Crystal & Symmetry & System & Functional & Remark & Result & experimental value \\
\hline
Pb$_{2}$Pd (1 0 0) & I4/mcm & 10.3 Å film & HSE & doubtful: it includes the strain energy of another functional's geometry & E$_{surf}$ 0.55 J m-2 & - \\
Pd3In2Sb & - & (110) film, about 12 Å thick (on the ordered crystal's own axes), with Cd for the outermost In & HSE & - & density of states N(E) averaged over approximately E$_{F}$ ± 0.2 eV 0.226 states/eV per atom & - \\
ζ-Cu$_{10}$Sn$_{3}$ & P6$_{3}$/m & cadmium atom occupying a tin lattice site, 1 in 6 & PET-MAD-S 1.6 (machine-learned potential) & - & energy of substitution 0.04 eV & - \\
Pb$_{4}$S$_{2}$Se & C2/m & - & SevenNet-l3i5 (machine-learned potential) & - & enthalpy of formation -0.37 eV atom⁻¹ & - \\
Co$_{3}$GaTi$_{2}$ (10$\bar{1}$0) & P$\bar{3}$m1 & 7.1 Å film & r²SCAN+rVV10 & doubtful & total magnetic moment per atom 0.39 Bohr magnetons per atom & - \\
Ba$_{4}$IrSr$_{5}$ & I4/mmm & neutral native iridium interstitial, 30-atom cell & HSE & - & density of states N(E) averaged over approximately E$_{F}$ ± 0.4 eV 0.846 states/eV per atom & - \\
Br$_{2}$CsTl & R$\bar{3}$m & neutral cesium vacancy, 28-atom cell, from the pure elements & GGA-PBEsol & - & defect formation energy 4.05 eV & - \\
ZrTiO4 & C2/m & - & GGA-PBEsol & - & enthalpy of formation -3.30 eV atom⁻¹ & ZrTiO4 (alloy, Pbcn): formation enthalpy -2024 kJ/mol (298.15 K, oxide-melt solution calorimetry) \\
K2NaBP2 & C2/m & neutral Na vacancy, 36-atom cell & DFT-LDA & doubtful & total spin magnetic moment of the cell 0.202 μ_B; largest single-site spin moment (m$_{max}$) 0.040 μ_B & - \\
C$_{7}$Ta$_{5}$Ti$_{2}$ & R$\bar{3}$m & - & GGA-PBEsol & - & elastic stiffness coefficient c$_{33}$ 554.0 GPa; elastic stiffness coefficient c$_{44}$ 249.3 GPa; Poisson's ratio ν$_{H}$ in the Hill approximation 0.223 & - \\
Zn8SeTe7 & Pmm2 & - & r²SCAN & - & enthalpy of formation -0.59 eV atom⁻¹ & - \\
S$_{8}$Sn$_{3}$Ti & P$\bar{3}$m1 & bromine atom occupying a sulfur lattice site (site 3 of 4), 1 in 24 & DSH & - & theoretical largest spacing between adjacent energy levels near the Fermi level 1.187 eV; theoretical E$_{LUMO}$ − E$_{HOMO}$ 0.000 eV & - \\
MgSnO3 & R3c & (11-20) surface, 5.3 Å film & HSE & - & theoretical E$_{gap}$ 3.01 eV & MgSnO3 (phase not stated): optical gap 3.38 eV (film, direct allowed, spray-deposited from 1:1 Mg:Sn solution, annealed at 500 C, Tauc plot) \\
Al$_{3}$As$_{4}$In$_{3}$P$_{2}$ & P3m1 & silicon atom occupying a phosphorus lattice site (next to 4 Al), 1 in 6 & r²SCAN & doubtful: the moment doesn't fit the electron count, so bands are partly filled on this k-mesh & total spin magnetic moment of the cell 0.515 μ_B; largest single-site spin moment (m$_{max}$) 0.054 μ_B & - \\
Li2LaAlO4 & I-42m & - & HSE12 & - & theoretical largest spacing between adjacent energy levels near the Fermi level 7.103 eV; theoretical E$_{LUMO}$ − E$_{HOMO}$ 7.103 eV & - \\
AlAs$_{3}$Ga$_{4}$N$_{2}$ & Cm & - & GGA-PBEsol & - & mean atomic volume 17.9 Å³/atom & - \\
La2Co3NiSi4 & P-4m2 & neutral Co vacancy (site 3 of 3), 30-atom cell & r²SCAN+rVV10 & - & density of states N(E) averaged over approximately E$_{F}$ ± 0.4 eV 0.617 states/eV per atom; spin polarization P close to the Fermi level 16.65 %; total spin magnetic moment of the cell 7.334 μ_B; largest single-site spin moment (m$_{max}$) 1.208 μ_B & - \\
LaIrAs2 & R-3m & - & optB88-vdW & doubtful: it includes the strain energy of another functional's geometry & enthalpy of formation -0.83 eV atom⁻¹ & - \\
LaRu$_{2}$Sb$_{2}$ & P4/nmm & neutral lanthanum vacancy, 30-atom cell, from the pure elements & PET-OMAD-S (machine-learned potential) & - & defect formation energy 3.90 eV & - \\
langasite-type Ba$_{3}$Ga$_{3}$NbO$_{14}$Si$_{2}$ & - & aluminum atom occupying a silicon lattice site, 1 in 4 & GGA-PBEsol & - & theoretical largest spacing between adjacent energy levels near the Fermi level 3.560 eV; theoretical E$_{LUMO}$ − E$_{HOMO}$ 0.000 eV & - \\
SrAu2Ga & P63/mmc & Ag substituting for Au, 1 in 16 & r²SCAN+SOC & - & density of states N(E) averaged over approximately E$_{F}$ ± 0.4 eV 0.424 states/eV per atom & - \\
tetragonal germanium dioxide & - & rhodium atom occupying a germanium lattice site, 1 in 8 & GGA-PBEsol & - & total spin magnetic moment of the cell 1 μ_B & - \\
Cd$_{6}$SSe$_{5}$ & P31m & - & GGA-PBEsol & - & theoretical minimum direct band gap 0.610 eV & - \\
In6Al2P5As3 & P1 & neutral In vacancy (site 2 of 6), 32-atom cell & r²SCAN & - & mean radial shift ⟨Δr⟩ of the defect's first neighbours (negative if inward) -0.168 angstrom; largest atomic shift in the host crystal 0.313 angstrom & - \\
ScIr2Ga4 & R-3m & (0001) surface, 13.8 Å film & HSE & - & density of states N(E) averaged over approximately E$_{F}$ ± 0.2 eV 0.409 states/eV per atom & - \\
Ag$_{2}$Al$_{7}$Ca$_{3}$ & R$\bar{3}$m & cadmium atom occupying a silver lattice site, 1 in 8 & SevenNet-0 (machine-learned potential) & - & energy of substitution 0.41 eV & - \\
Y6PAs5 & C2/m & Ba substituting for Y (site 1 of 2), 1 in 18 & r²SCAN+SOC & - & density of states N(E) averaged over approximately E$_{F}$ ± 0.4 eV 0.147 states/eV per atom & - \\
Fe2Co2Ni5Au3 & Cm & - & HSE & - & total magnetic moment per atom 1.28 Bohr magnetons per atom & - \\
MgPb$_{3}$S$_{2}$Se$_{2}$ & R$\bar{3}$m & - & GGA-PBEsol & - & elastic stiffness coefficient c$_{44}$ 44.48 GPa; Poisson's ratio ν$_{H}$ in the Hill approximation 0.290; longitudinal wave speed c$_{L}$ in a polycrystal 3.700 km s⁻¹; aggregate shear-wave velocity V$_{S}$ 2.013 km s⁻¹; Debye characteristic temperature from elastic data 228.9 K & - \\
BaCoSe2O8 & R-3 & neutral F interstitial, 36-atom cell, from the pure elements & GGA-PBEsol & - & defect formation energy -0.56 eV & - \\
Al$_{2}$Pt$_{3}$Sr & P6/mmm & - & DFT-LDA & - & density of states N(E) averaged over approximately E$_{F}$ ± 0.4 eV 0.299 states/eV per atom & - \\
ScCuZrSe4 & Imma & neutral Se vacancy (next to 1 Cu, 2 Sc and 1 Zr), 28-atom cell, from the pure elements & GGA-PBEsol & doubtful & defect formation energy 3.16 eV & - \\